First-principles data

ordered AlAs₀.₅Sb₀.₅ (R3m, rhombohedral) by TPSS (remark: doubtful) -> electron effective mass 0.12 electron masses
ordered In₀.₅Al₀.₅N (P3m1, trigonal), (0001) in-plane biaxial strain of +0.5% by DFT-PBEsol -> volume 13.0 Å³ per atom
Cr₂TiGe₆ (C222, orthorhombic) by DFT-PBE -> magnetic moment 0.22 μB per atom
Nb₄CN₃ (Pm-3m, cubic) by SevenNet-l3i5 (machine-learned potential) -> shear modulus (Hill average) 87.73 GPa, Young's modulus (Hill average) 239.1 GPa, elastic constant C11 544.3 GPa, elastic constant C12 163.3 GPa, elastic constant C44 49.09 GPa, Poisson's ratio (Hill average) 0.363
YNaF₄ (R-3m, rhombohedral), +1.5% strain applied along the [0001] axis by revTPSS -> theoretical smallest direct gap 7.067 eV
Pb3Zn3S2Se4 (P4mm) by PET-MAD-S 1.6 (machine-learned potential) -> lowest optical phonon at the zone centre (negative if imaginary) -159.5 cm⁻¹
Ga₇P₆As (Imm2, orthorhombic) by DFT-PBE -> hole mass (harmonic mean over directions) 0.197 m_e
ZrSiO4 (I41/amd), +0.75% biaxial strain in the (001) plane by DFT-PBEsol -> theoretical band gap 4.63 eV; vs experiment: unstrained ZrSiO4 (I41/amd): band gap = 7.1 eV (estimate from synchrotron-excited luminescence spectra)
Zn₂Th (P6/mmm, hexagonal) by DFT-r2SCAN -> formation energy -0.30 eV per atom
Au₂K₂GeSe₄ (Fddd, orthorhombic) by DFT-r2SCAN -> lowest optical phonon at the zone centre (negative if imaginary) 22.30 cm⁻¹, mean electronic relative permittivity 5.644, long-wavelength refractive index (mean over directions) 2.376
Pb₆C₅ (C2/m, monoclinic) by MACE-MPA-0 (machine-learned potential) -> formation energy 1.56 eV per atom
MnFe2Pd4Ni5 (Pmm2) by DFT-PBEsol -> density of states within about 0.4 eV of the Fermi level 0.776 states/eV per atom, spin polarisation near the Fermi level -43.29 %, largest spin moment on one atom 3.667 μB
RuSi₂ (Fm-3m, cubic) by PW91 -> density of states within about 0.2 eV of the Fermi level 0.793 states/eV per atom, mean Fermi velocity 5.194 10⁵ m/s
ordered Sn₀.₅Si₀.₁₂₅Ge₀.₃₇₅ (P3m1, trigonal), (0001) biaxial strain, ε∥ = +3%, ε⊥ = 0 by DFT-PBEsol -> mean distance to the nearest neighbour 2.666 Å, shortest distance from Sn to its first shell of neighbours 2.620 Å, longest distance from Sn to its first shell of neighbours 2.696 Å
ZnCdMg₂O₄ (R-3m, rhombohedral) by DFT-PBEsol -> shear modulus (Hill average) 76.34 GPa, Young's modulus (Hill average) 197.8 GPa, elastic constant C11 271.7 GPa, elastic constant C12 106.4 GPa, elastic constant C13 98.75 GPa
TaVN2 (P-3m1) by DFT-PBE -> density of states within about 0.2 eV of the Fermi level 0.437 states/eV per atom, mean Fermi velocity 2.810 10⁵ m/s
Co₁₁Sr₃B₄ (P6/mmm, hexagonal) by DFT-PBE -> formation energy -0.03 eV per atom
Fe2Co2Pd3Ni (P2/m), +1.6% biaxial strain in the (001) plane, other dimensions held by EAM (force field) -> energy relative to the unstrained cell 7.788 meV/atom, mean in-plane stress, positive in tension 5.896 GPa
ReMoTe₄, 2D sheet by DFT-r2SCAN -> work function 4.54 eV
Al5BN3P3 (Cm) by DFT-PBEsol -> density 2.809 g/cm³, mean distance to the nearest neighbour 1.948 Å, lattice constant a 12.45 Å, lattice constant b 3.369 Å, lattice constant c 8.244 Å, β of the conventional cell 106.4 °
LaAgMo2O6 (P4/mmm), at 8 GPa by DFT-PBE -> density of states within about 0.2 eV of the Fermi level 0.413 states/eV per atom
GaAs by MS2 (remark: without LO-TO splitting) -> highest zone-center phonon 274 cm⁻¹; vs experiment: highest zone-centre phonon = 268.2 cm⁻¹ (far-infrared ellipsometry)
ordered Sc₀.₅Al₀.₅N (P4/mmm, tetragonal), (001) in-plane biaxial strain of +1% by DFT-PBE -> theoretical smallest direct gap 0.759 eV
SrPbTiSnS6 (F-43m) by DFT-PBE -> volume 23.6 Å³ per atom
HfTi4CN4 (Imm2), on the lattice of HfZr4CN4 by DFT-PBEsol -> mean distance to the nearest neighbour 2.231 Å, mean distance from the Ti site to its 6 nearest neighbours 2.287 Å
InBN2 (P3m1) by DFT-PBEsol -> volume 10.4 Å³ per atom
ordered AlSe₀.₂₅S₀.₇₅ (P3m1, trigonal) by PBE+D3(BJ) -> lowest optical phonon at the zone centre (negative if imaginary) 26.25 cm⁻¹, mean electronic relative permittivity 6.179, long-wavelength refractive index (mean over directions) 2.486, birefringence (extraordinary less ordinary index) -0.340
NiAs-type NbS by PW91 -> density of states within about 0.2 eV of the Fermi level 1.325 states/eV per atom, mean Fermi velocity 2.849 10⁵ m/s
AgCrSeTe (R3m), +3% biaxial strain in the (0001) plane, other dimensions held by MACE-MPA-0 (machine-learned potential) -> energy relative to the unstrained cell 14.29 meV/atom, mean in-plane stress, positive in tension 2.520 GPa
L10 ZnPt (P4/mmm, tetragonal), (001) biaxial strain, ε∥ = +1%, ε⊥ = 0 by DFT-PBE -> mean distance to the nearest neighbour 2.704 Å, shortest distance from Pt to its first shell of neighbours 2.704 Å, longest distance from Pt to its first shell of neighbours 2.907 Å
Ni₇IrSi₈ (Cm, monoclinic) by PET-OMat-S (machine-learned potential) -> lowest optical phonon at the zone centre (negative if imaginary) 56.49 cm⁻¹
ordered Sn₀.₁₂₅Si₀.₈₇₅C (P3m1, trigonal), -3% [0001] uniaxial strain, lateral dimensions fixed by DFT-PBEsol -> lowest optical phonon at the zone centre (negative if imaginary) 76.17 cm⁻¹, mean electronic relative permittivity 7.435, long-wavelength refractive index (mean over directions) 2.727, birefringence (extraordinary less ordinary index) 0.052